First-principles data

crystal; space group; system; functional; remark; result; experiment
Co₁₄Al; P4₂/mnm, #136; neon at an interstitial site (Neᵢ); DFT-r2SCAN; -; "ΔV_rel(Ne_i) 18.9 Å3; change in total magnetization of the cell upon insertion of one Ne atom -0.40 μB"; -
Sc3SiTe2; C2/m; -; r2SCAN, for its lowest face; -; "surface energy 0.57 J/m²; Φ 3.67 eV"; -
Sr₂CuSn₆; Amm2, #38; -; r2SCAN+rVV10, with faces that a learned potential relaxed and DFT didn't; -; nanoparticle formation energy ΔE_f at a size of 5 nm, using slab models relaxed only with a machine-learned interatomic potential -0.247 eV/atom; -
ZnGeBiAs; R3m, #160; -; r2SCAN+rVV10; -; ΔH_f -0.03 eV/atom; -
Ga2AlAsSe3; Cm; -; r2SCAN+rVV10; -; magnetic moment 0.00 μB per atom; -
WAl15Sb12As4; R3m; -; DFT-HSE06; -; calculated bandgap 0.95 eV; -
(112̄2)-oriented NiAs-type CuSn surface; -; slab: large; RPBE; -; "H adsorption energy (RPBE) 0.26 eV; O adsorption energy (RPBE) 0.92 eV; hydrogen adsorption energy minus oxygen adsorption energy calculated with the RPBE functional -0.65 eV"; -
KCdAsO₄; Pnma, #62; -; DFT-r2SCAN; -; ΔH_f -1.62 eV/atom; -
(321)-oriented A-site-ordered perovskite YCu₃V₄O₁₂ surface; -; -; DFT-r2SCAN; -; surface energy per unit area 1.21 J/m²; -
(211)-oriented B2 HfPd surface; -; -; DFT (LDA); -; surface energy per unit area 1.91 J/m²; -
CdZn3Se4; P-43m; neutral Zn vacancy, Zn-rich; r2SCAN+rVV10; -; defect formation energy 3.70 eV; -
Mg₄VO₅; I4/m, #87; start: r²SCAN; spin-polarised G0W0@r2SCAN (with r2SCAN+U's spin-orbit coupling added); -; "spin–orbit-corrected G₀W₀(r²SCAN) bandgap 3.56 eV; splitting between majority- and minority-spin CBMs in r²SCAN-based G0W0 with spin-orbit interaction 0.00 eV; energy of the lowest unoccupied d level above the conduction band minimum (G0W0 on r2SCAN, with SOC) 1.60 eV"; -
Ti₇GeV₁₆O₅₆; R3̄, #148; -; DFT-HSE06; -; calculated bandgap 3.49 eV; -
bixbyite indium(III) oxide; -; iron at an interstitial site (Feᵢ); DFT-r2SCAN; with the framework broken; Fe–host binding energy for a single guest atom -3.08 eV; -
Sc3ZnGa2; P-3m1; (01-12) surface; DFT-r2SCAN; -; WF 3.84 eV; -
CsBS₂; Immm, #71; -; DFT-r2SCAN; -; magnetic moment 0.00 μB per atom; -
BaNi₂Sb₂; C2/m, #12; -; DFT-r2SCAN; -; ΔH_f -0.60 eV/atom; -
(100)-oriented A-site-ordered perovskite calcium copper ruthenate surface; -; -; DFT-r2SCAN; -; "meta-GGA (r2SCAN) adsorption energy for *O 1.14 eV; OOH adsorption energy using the regularized-restored SCAN (r²SCAN) functional 2.73 eV; E_ads(O) − E_ads(OOH) (r²SCAN) -1.59 eV"; -
(101̄1)-oriented BaCa₂Br₆ surface; P3̄1m, #162; -; r2SCAN+rVV10; about 0.7 eV more on a face of like energy; "EA (semi-local DFT) 2.06 eV; ionization potential (semilocal DFT) 7.42 eV"; -
Zr₇O₁₁N₂; P1, #1; -; derived from HSE06, and from the study of self-trapping (r2SCAN, with the carrier's self-interaction removed), with any spin-orbit correction; -; calculated bandgap with any SOC correction, minus the depth of the electron polaron level 3.35 eV; -
(112̄3)-oriented Sr₂Rh₃Sn surface; R3̄m, #166; -; DFT-r2SCAN; -; surface energy per unit area 1.08 J/m²; -
wurtzite-derived beta-copper gallium oxide; -; -; DD-r2SCANH with spin-orbit coupling; -; calculated bandgap 1.81 eV; optical gap 1.47 eV (at an unstated temperature, by diffuse reflectance, on a powder)
Cu₂TiTe₃; C2/m, #12; -; HSE06 with spin-orbit coupling; -; "E_g,dir − E_g (HSE06+SOC) 0.17 eV; E_g(HSE06) − E_g(HSE06+SOC) 0.08 eV"; -
(001)-oriented Ca₂Pt₂Sb surface; Immm, #71; -; RPBE; -; "H adsorption energy (RPBE) -0.13 eV; CO adsorption energy (RPBE) -0.74 eV; ΔE_H* − ΔE_CO* from RPBE 0.61 eV"; -
(310)-oriented In₄As₃Se surface; Pm3̄m, #221; -; r2SCAN+rVV10; -; surface energy per unit area 0.65 J/m²; -
CaTm₂Se₄; P2/m, #10; -; DFT-HSE06; 4f moments left out; magnetic moment 0.00 μB per atom; -
InAl₂As₃; Cc, #9; -; r2SCAN+rVV10; -; mean atomic volume 24.3 Å^3/atom; -
(010)-oriented Ga₁₆Al₁₆BiAs₃₁ surface; Fmm2, #42; -; DFT-r2SCAN; -; surface energy per unit area 0.76 J/m²; -
(110)-oriented Zr₂MoIn surface; P4/mmm, #123; -; DFT-r2SCAN; on (110), N next to Mo and Zr, H to Zr; "r2SCAN E_act for NH₃_ads dissociation 0.55 eV; transition-state (TS) energy for NH₃ splitting at the r2SCAN level -0.539 eV"; -
LaCoAl₄; Pmma, #51; compare: mixture; RPBE against the same mixture relaxed again; -; RPBE energy relative to the mixture of competing phases -20 meV per atom; -
Y₂MgTe; Cmcm, #63; -; DFT-HSE06; -; calculated bandgap 0.00 eV; -
Hg₁₂Be₃Se₁₅S; P1, #1; NM calculation; r2SCAN+rVV10; -; "mass density 7.59 g/cm^3; cohesion energy 2.38 eV/atom"; -